DFT-PBEsol gives monoclinic ZrMoWO8 (Cm) (uniaxially strained by +1.5% along [010], zero transverse strain) (remark: doubtful) a hole mass (harmonic mean over directions) of 3.681 m_e. DFT-PBEsol predicts that TiMnFePt (F-43m) (+0.75% biaxial strain in the (001) plane) has a volume of 13.5 Å³ per atom. HSE06+D3 gives 1T-PtS2 (P-3m1) (+1% biaxial strain in the (10-10) plane) a volume of 18.8 Å³ per atom. As measured, unstrained PtS2 (P-3m1) has a volume of 18.26 Å³/atom (diffraction). DFT-r2SCAN predicts that rhombohedral Y2Hf2Rh3 (R-3m) has a density of states within about 0.2 eV of the Fermi level of 0.458 states/eV per atom. DFT-HSE06 gives NiAs-type aluminum arsenide (P63/mmc) (uniaxially strained by +2% along [0001], zero transverse strain) a theoretical band gap of 0.00 eV. Experiment gives unstrained AlAs (F-43m) a band gap of 2.17 eV (298 K). DFT-PBEsol gives tetragonal Co2Sn3 (P-4c2) a volume of 17.5 Å³ per atom. DFT-HSE06 gives tetragonal YNbO4 (I41/a) (at 8 GPa) a volume of 11.7 Å³ per atom. Experimentally, YNbO4 (C2/c) at ambient pressure has a volume of 12.22 Å³/atom (diffraction). DFT-r2SCAN predicts that rhombohedral Mg4GaPb (R-3m) has a theoretical band gap of 0.00 eV. AM05 gives cubic CdZrCu4 (F-43m) a theoretical band gap of 0.00 eV. rev-vdW-DF2 gives trigonal Hf2SnS2Se4 (P3m1) (remark: doubtful: the gap is so narrow that the bands may be inverted) a hole mass (harmonic mean over directions) of 0.267 m_e. GAM gives BiSb3Te6 (C2/c) a density of states within about 0.4 eV of the Fermi level of 0.607 states/eV per atom. rMS-RPBEl gives tetragonal CoMn (P4/mmm) (in the IrMn lattice) a net magnetic moment of 0.70 μB per atom. OFR2 predicts that triclinic C8H16N2O8S2 (P-1) (uniaxial strain ε = -0.5% along [001]) has a theoretical smallest direct gap of 3.488 eV. r²SCAN+D3(BJ) gives C12H14Cl4N4O2Pt (P-1) a theoretical band gap of 1.70 eV. r²SCAN+D3(BJ) gives Bi4SSe3Te2 (R3m) a mean electron effective mass of 0.16 electron masses. DFT-HSE06 gives tetragonal Sr4ZnCdPb4O2S12 (P-4) a density of 4.640 g/cm³, a mean distance to the nearest neighbour of 2.397 Å, a lattice constant a of 9.898 Å, a lattice constant c of 6.480 Å and a mean distance from the Pb site to its first shell of neighbours of 2.149 Å. HSEsol predicts that tetragonal Ni2AuCuIn8 (P422) has a theoretical band gap of 0.00 eV. DFT-HSE06 gives ScNbO4 (I41/a) a volume of 10.9 Å³ per atom. PET-OMat-S (machine-learned potential) predicts that L12 TaRh3 has a volume of 14.7 Å³ per atom. When it is measured, the volume is 14.38 Å³/atom (diffraction). DFT-HSE06 gives hexagonal CsAcTe2 (P63/mmc) an elastic constant C33 of 38.26 GPa, an elastic constant C44 of 13.26 GPa, a Poisson's ratio (Hill average) of 0.267, a longitudinal speed of sound in a polycrystal of 2.717 km/s, a transverse speed of sound in a polycrystal of 1.531 km/s and an elastic Debye temperature of 141.2 K. MACE-MPA-0 (machine-learned potential) predicts that monoclinic nickel germanide (NiGe) (C2/m) (ε_biax = +1.5% in the (001) plane) has an energy relative to the unstrained cell of 4.282 meV/atom and a mean in-plane stress, positive in tension of 3.274 GPa. DFT-HSE06 gives cubic Pt7Co (Fm-3m) (remark: doubtful) a net magnetic moment of 0.62 μB per atom. WC gives hexagonal cadmium telluride a shear modulus (Hill average) of 13.93 GPa, a Young's modulus (Hill average) of 37.62 GPa, an elastic constant C11 of 61.46 GPa, an elastic constant C12 of 34.64 GPa and an elastic constant C13 of 28.26 GPa. Experimentally, CdTe (F-43m) has a shear modulus of 14.2 GPa and a Young's modulus of 37.3 GPa. DSH gives rhombohedral sodium trichloride (NaCl3) (R-3m) (uniaxial strain ε = +1% along [1-100]) a theoretical smallest direct gap of 5.540 eV.